First-principles data

CuInMnSe$_{3}$ [Cm, No. 8] | r2SCAN+rVV10 (remark: may be too low, without LO-TO splitting) | maximum phonon frequency: 241 cm⁻¹
CsC$_{2}$AsH$_{6}$Se$_{2}$ [C2/c, No. 15] | r2SCAN meta-GGA | maximum phonon frequency: 3133 cm⁻¹
FMoO$_{4}$Sc [C2/m, No. 12] | r2SCAN meta-GGA | maximum phonon frequency: 1006 cm⁻¹ | zone-center wavenumber ν$_{LO}$ of the highest longitudinal mode: 1006 cm⁻¹ | mean phonon frequency: 368 cm⁻¹ | equivalent Debye temperature for the first phonon frequency moment: 707 K | maximum phonon gap width Δω$_{max}$: 286 cm⁻¹ | zero-point energy: 68.5 meV/atom
K2TiF6 [P-3m1] | r2SCAN meta-GGA | maximum phonon frequency: 678 cm⁻¹ | zone-center wavenumber ν$_{LO}$ of the highest longitudinal mode: 678 cm⁻¹ | mean phonon frequency: 252 cm⁻¹ | equivalent Debye temperature for the first phonon frequency moment: 483 K | maximum phonon gap width Δω$_{max}$: 145 cm⁻¹ | zero-point energy: 46.8 meV/atom
Ge-III | r2SCAN meta-GGA | maximum phonon frequency: 285 cm⁻¹ | mean phonon frequency: 175 cm⁻¹ | equivalent Debye temperature for the first phonon frequency moment: 336 K | maximum phonon gap width Δω$_{max}$: 0 cm⁻¹ | zero-point energy: 32.6 meV/atom | heat capacity per unit mass at constant volume and 298 K: 0.321 J/(g K) [expt.: Ge (Fd-3m): Debye temperature = 374 K (compiled low-temperature limit)]
C$_{2}$Li$_{2}$ [Immm, No. 71] | r2SCAN meta-GGA | maximum phonon frequency: 1936 cm⁻¹ | mean phonon frequency: 457 cm⁻¹ | equivalent Debye temperature for the first phonon frequency moment: 877 K | maximum phonon gap width Δω$_{max}$: 1388 cm⁻¹ | zero-point energy: 85.0 meV/atom | heat capacity per unit mass at constant volume and 298 K: 1.96 J/(g K)
Tl2GeO3 [Cmc21] | r2SCAN+rVV10 | maximum phonon frequency: 856 cm⁻¹ | zone-center wavenumber ν$_{LO}$ of the highest longitudinal mode: 856 cm⁻¹ | mean phonon frequency: 270 cm⁻¹ | equivalent Debye temperature for the first phonon frequency moment: 518 K | maximum phonon gap width Δω$_{max}$: 168 cm⁻¹ | zero-point energy: 50.2 meV/atom
CaO$_{7}$S$_{2}$ [P$\bar{1}$, No. 2] | r2SCAN meta-GGA | maximum phonon frequency: 1357 cm⁻¹ | zone-center wavenumber ν$_{LO}$ of the highest longitudinal mode: 1357 cm⁻¹ | mean phonon frequency: 514 cm⁻¹ | equivalent Debye temperature for the first phonon frequency moment: 987 K | maximum phonon gap width Δω$_{max}$: 245 cm⁻¹ | zero-point energy: 95.6 meV/atom
CuH [P63mc] | r2SCAN meta-GGA | maximum phonon frequency: 1200 cm⁻¹ | mean phonon frequency: 601 cm⁻¹ | equivalent Debye temperature for the first phonon frequency moment: 1154 K | maximum phonon gap width Δω$_{max}$: 739 cm⁻¹ | zero-point energy: 111.8 meV/atom | heat capacity per unit mass at constant volume and 298 K: 0.432 J/(g K)
Cr4InMnS8 [F-43m] | r2SCAN meta-GGA | maximum phonon frequency: 377 cm⁻¹ | mean phonon frequency: 231 cm⁻¹ | equivalent Debye temperature for the first phonon frequency moment: 443 K | maximum phonon gap width Δω$_{max}$: 15 cm⁻¹ | zero-point energy: 43.0 meV/atom | heat capacity per unit mass at constant volume and 298 K: 0.491 J/(g K)
Al$_{4}$S$_{7}$Sn [Pmn2$_{1}$, No. 31] | r2SCAN meta-GGA | maximum phonon frequency: 556 cm⁻¹ | zone-center wavenumber ν$_{LO}$ of the highest longitudinal mode: 556 cm⁻¹ | mean phonon frequency: 263 cm⁻¹ | equivalent Debye temperature for the first phonon frequency moment: 505 K | maximum phonon gap width Δω$_{max}$: 30 cm⁻¹ | zero-point energy: 49.0 meV/atom
FeO$_{4}$P [Pna2$_{1}$, No. 33] | r2SCAN+U | maximum phonon frequency: 1186 cm⁻¹ | zone-center wavenumber ν$_{LO}$ of the highest longitudinal mode: 1186 cm⁻¹ | mean phonon frequency: 485 cm⁻¹ | equivalent Debye temperature for the first phonon frequency moment: 931 K | maximum phonon gap width Δω$_{max}$: 341 cm⁻¹ | zero-point energy: 90.3 meV/atom